First-principles data

Q: What does r2SCANh give for Pb6STe2Se3 (C2/m)?
A: The calculated Eg is 1.13 eV.

Task: estimate the SCAN+rVV10 result for SrMgGa (Pnma).
Answer: calculated Eg 0.00 eV

Q: What does HSE06 give for Cs3Rb2CuBi2 (R-3m)?
A: The calculated Eg is 0.99 eV.

Task: estimate the HSE06 result for a (010)-oriented TlHgCl3 surface (Pnma) (4.3 Å film).
Answer: calculated Eg 4.26 eV
Experimentally, bulk TlHgCl3 (Pnma) has a band gap of 2.74 eV (single crystal, 292 K, optical absorption edge).

Task: estimate the HSE06 result for MnPdGa2 (P4/mmm).
Answer: calculated Eg 0.00 eV

Q: What does r2SCAN give for MnFe2Co2 (C2/m)?
A: The calculated Eg is 0.00 eV.

Task: estimate the PBEsol result for a (010)-oriented HfPtSi surface (P2_1/m) (7.8 Å film).
Answer: calculated Eg 0.00 eV

Task: estimate the r2SCAN result for Hf3RhCo2 (Cmmm).
Answer: calculated Eg 0.00 eV

Q: What does MS-B86bl give for a (110)-oriented Hf3MoRu2 surface (P4/mmm) (11.4 Å film)?
A: The calculated Eg is 0.00 eV.

Task: estimate the r2SCAN result for the (100) surface of CsRbBi2S4 (C2) (7.8 Å film).
Answer: calculated Eg 2.10 eV

Task: estimate the HSE06 result for Ru2Si (Pnma).
Answer: calculated Eg 0.00 eV

Task: estimate the MVS result for the (110) surface of Co2GaAl (Fm-3m) (4.0 Å film).
Answer: calculated Eg 0.00 eV

Task: estimate the HSE06 result for a (10-10)-oriented Sc3RhIn3Sn2 surface (P-62m) (19.0 Å film).
Answer: calculated Eg 0.00 eV

Q: What does HSEsol give for Bi2SOTe (I-4m2)?
A: The calculated Eg is 0.26 eV.

Q: What does LDA give for Ti6Al3C2N (P6_322)?
A: The calculated Eg is 0.00 eV.

Task: estimate the r2SCAN+SOC result for a 2D sheet of ZrCl (P-3m1) (2 layers).
Answer: calculated Eg 0.00 eV

Q: What does HSE12 give for a (100)-oriented Nb6WPd surface (I4/mmm) (11.4 Å film)?
A: The calculated Eg is 0.00 eV.

Q: What does HSE06 give for Hf3Zr2Ti2N7 (C2/m)?
A: The calculated Eg is 0.00 eV.

Q: What does HSE06 give for TlMnCl3 (Pnma)?
A: The calculated Eg is 3.64 eV.

Task: estimate the HSE06 result for a (100)-oriented Ti2C surface (Pnma) (14.9 Å film).
Answer: calculated Eg 0.00 eV

Task: estimate the HSEsol result for InAl4PSb4 (I-4).
Answer: calculated Eg 1.71 eV

Q: What does BLYP give for Co3AgCu2 (Pm)?
A: The calculated Eg is 0.00 eV.

Q: What does HSE06 give for a (110)-oriented Ta8Nb3 surface (C2/m) (8.9 Å film)?
A: The calculated Eg is 0.00 eV.

Q: What does BEEF-vdW give for Cs4CrTe4 (I-42m)?
A: The calculated Eg is 0.55 eV.